Calculated properties

formula, space group, case, theory, remark, result, measured
WZ aluminum arsenide, -, -, GGA-PBEsol, -, average volume per atom 22.9 Å³/atom, AlAs (F-43m): volume = 22.67 Å³/atom (diffraction)
WSe2, -, "sheet, -1% biaxial strain in its plane", GGA-PBE, -, computed minimum direct band gap 1.689 eV, -
polar orthorhombic zirconia, -, +2.25% uniaxial strain along [001], GGA-PBE, -, ΔE vs. the undeformed cell 5.554 meV per atom; uniaxial tensile stress (negative in compression) 6.934 GPa, -
Nb1 O8 Zr3, R-3m, -, GGA-PBEsol, -, a-axis length 3.565 Å; c-axis length 34.86 Å; density 6.423 g/cm^3; average distance from each atom to its closest neighbor 2.167 Å, -
ordered Hf0.5Zr0.5F4, P2, -, PBE+D3(BJ), without LO-TO splitting, highest Γ-point phonon frequency 544 cm^-1, -
Co1 Cu1, P6_3/mmc, -, PET-OMat-S (machine-learned potential), -, frequency of the lowest Γ-point optical mode (negative values denote imaginary frequencies) 82.35 cm^-1, -
scandium niobate, Cmmm, -, GW (G0W0 from LDA), -, computed Eg 3.56 eV, "ScNbO4 (P2/c): optical gap = 4.8 eV (from a fit with excitons, not a Tauc plot, at room temperature, by diffuse reflectance, on a powder)"
fluoroperovskite cesium calcium fluoride, -, +3% biaxial strain in the (001) plane, PET-OMAD-S+D3(BJ) (machine-learned potential), -, ΔE vs. the undeformed cell 11.78 meV per atom; mean in-plane normal stress in the tension-positive convention 3.319 GPa, -
Ba1 Ca1 O6 Ti2, P4/mmm, -, GGA-PBE, -, conduction-band effective mass 0.59 m0, -
Cr1 Na1 Se2, R-3m, "+1.5% uniaxial strain along [1-100], other dimensions held", GGA-PBEsol, doubtful, conduction-band effective mass 0.37 m0, -
Al1 O3 V1, R3c, spins alternating (0001) planes, LDA, -, average volume per atom 9.0 Å³/atom, -
γ-silicon nitride, Fd-3m, -, GGA-PBE, doubtful: it includes the strain energy of another functional's geometry, enthalpy of formation -1.08 eV per atom, "formation enthalpy = -776 kJ/mol (powder, oxide melt drop solution calorimetry)"